Calculations on tetragonal Zr₂N₂S (space group I4/mmm) with HSE06 yield a volume per atom of 20.4 Å³ per atom. Experiment gives Zr2N2S (P-3m1) a volume of 14.43 Å³/atom (diffraction). With LDA, we obtain for hexagonal CuIn (space group P6₃/mmc) (-3% uniaxial strain parallel to [11̄00]) a volume per atom of 17.7 Å³ per atom. With PBEsol, we obtain for tetragonal ScGaAlN₃ (space group I4mm) (pressurized to 4 GPa) a volume per atom of 9.6 Å³ per atom. Calculations on beta-Si₃N₄ (+2% uniaxial strain parallel to [0001]) with SG4 yield a volume per atom of 10.5 Å³ per atom. When unstrained Si3N4 (P63/m) is measured, the volume is 10.40 Å³/atom (295 K, diffraction).